DFT results

Fe4CoAl [P4/mmm] by r2SCAN → net magnetic moment 2.01 μB/atom
MgSn3Br2Cl6 [C2/m] by r2SCAN+rVV10 → nearest neighbours (Mg–Cl) 2.49 Å, nearest neighbours (Sn–Cl) 2.84 Å, nearest neighbours (Sn–Br) 2.92 Å
IrGa2Al [Cmcm] by r2SCAN → mean Bader charge (Ir) -2.45 e, mean Bader charge (Ga) 0.31 e, mean Bader charge (Al) 1.84 e
RbK3(O2)4 [I4/mmm] by r2SCAN → volume 19.1 Å³/atom
V3Mn [R-3m] by r2SCAN → interband ε2 (0.5 eV) 76, interband ε2 (0.75 eV) 50, interband ε2 (1 eV) 60, interband ε2 (1.25 eV) 53, interband ε2 (1.5 eV) 40, interband ε2 (2 eV) 33
CaCo4Ga8 [I4/mmm] by r2SCAN → elastic constant (C11) 214 GPa, elastic constant (C12) 59.0 GPa, elastic constant (C13) 53.1 GPa, elastic constant (C33) 216 GPa, elastic constant (C44) 65.1 GPa, elastic constant (C66) 56.7 GPa
Ta4Co2N [Fd-3m] by r2SCAN+SOC → orbital moments (spins along a, Co) 0.122 μB
CdAs2 [P41212] by r2SCAN+rVV10 → electron mass (in the ab plane) 0.16 m_e, electron mass (along c) 0.15 m_e; vs experiment: CdAs2 (I4122): electron mass = 0.58 m_e (in the basal plane, cyclotron resonance), electron mass = 0.15 m_e (along c, cyclotron resonance)
AlPO4 [C2] by r2SCAN → elastic constant (C44) 10.2 GPa, elastic constant (C55) 35.7 GPa, elastic constant (C66) 24.4 GPa, elastic constant (C15) -10.5 GPa, elastic constant (C25) 5.8 GPa, elastic constant (C35) -4.8 GPa
Ba5Cd2Sb5F [Cmcm] by r2SCAN+rVV10 → absorption of a small sphere in water (400 to 700 nm) 7.6 μm²/μm³, absorption of a small sphere in water (700 to 1350 nm) 1.0 μm²/μm³
Li5Ca9(BO3)7F2 [P1] by r2SCAN → elastic constant (C44) 50.0 GPa, elastic constant (C55) 22.0 GPa, elastic constant (C66) 26.1 GPa, elastic constant (C14) -0.1 GPa, elastic constant (C15) 2.1 GPa, elastic constant (C16) 4.3 GPa
PdPtAu4 [Amm2] by r2SCAN → nearest neighbours (Pd–Au) 2.81 Å, nearest neighbours (Pt–Au) 2.81 Å
Eu3Ga5 [Cmcm] by r2SCAN → permittivity at 633 nm (ε1) 8.7, permittivity at 633 nm (ε2) 22
CaGeWO6 [P-31c] by r2SCAN → mean Bader charge (Ca) 1.69 e, mean Bader charge (Ge) 2.55 e, mean Bader charge (W) 3.15 e, mean Bader charge (O) -1.23 e
Sc2Co3Ga [R-3m] by r2SCAN → shear modulus 60.6 GPa, Young's modulus 156 GPa, Poisson ratio 0.29, density 6.39 g/cm³, hydrostatic bulk modulus 123 GPa, universal anisotropy index 0.41
Mg3PdGa12 [P4/mmm] by r2SCAN → electrons per atom (filled shells, Pd 4d) 9.3, band centre from the Fermi level (filled shells, Pd 4d) -3.42 eV, electrons per atom (filled shells, Ga 4s) 1.3, band centre from the Fermi level (filled shells, Ga 4s) -5.73 eV, electrons per atom (filled shells, Ga 4p) 2.1, band centre from the Fermi level (filled shells, Ga 4p) -4.11 eV